Computed values

## K2O3Pb in Cmcm, #63
SevenNet-0 (machine-learned potential) results
V/N: 19.8 Å³/atom
expt.: K2O3Pb (P63/mcm): volume = 15.87 Å³/atom (diffraction)

## CaNb2O6 in P4_2/mnm, #136
PBEsol results
V/N: 12.5 Å³/atom
expt.: CaNb2O6 (Pbcn): volume = 12.41 Å³/atom (diffraction)

## ZnTiAg2 in Fm-3m
PET-OMAD-S (machine-learned potential) results
V/N: 15.7 Å³/atom

## HgMg3S2Se2 in P3m1, #156
LDA results
V/N: 24.7 Å³/atom

## CoNd2O4 in I4/mmm, #139
CHGNet 0.3.0 (machine-learned potential) results
V/N: 13.3 Å³/atom

## AsIn4P2Sb in R3m, #160, under biaxial strain of +1.6% in the (0001) plane
GFN1-xTB (tight binding) results
V/N: 29.1 Å³/atom

## HfCoNiSi2 in Cmme
PBEsol results
V/N: 13.1 Å³/atom

## LaLuO3 in P3m1, #156, uniaxial strain ε = +1.5% along [11-20]
PBE results
V/N: 15.0 Å³/atom

## Ba3O9Ti2Zr in Pmm2, #25
rigid-ion Morse (force field) results
remark: doubtful
V/N: 13.5 Å³/atom

## RuNiCuAl in P4mm, +2% uniaxial strain along [001]
RPBE results
V/N: 12.9 Å³/atom

## rutile O2V in P4_2/mnm, #136
PBE results
V/N: 9.9 Å³/atom
expt.: volume = 9.77 Å³/atom (diffraction)

## Ni3PdSi2Sn2 in Pm, #6, under biaxial strain of -1% in the (001) plane
WC results
V/N: 15.2 Å³/atom

## LuO4Ta in I-4m2, #119
MACE-MPA-0 (machine-learned potential) results
V/N: 14.5 Å³/atom
expt.: LuO4Ta (P2/c): volume = 11.92 Å³/atom (diffraction)

## CoFePd2 in Cmmm, #65
PET-OMat-S (machine-learned potential) results
V/N: 13.6 Å³/atom

## ordered ZnTe0.5S0.5 in P4/mmm, #123
PBEsol results
V/N: 19.5 Å³/atom

## Ba3F2O5Sc2 in I4/mmm, #139
SevenNet-0 (machine-learned potential) results
V/N: 16.6 Å³/atom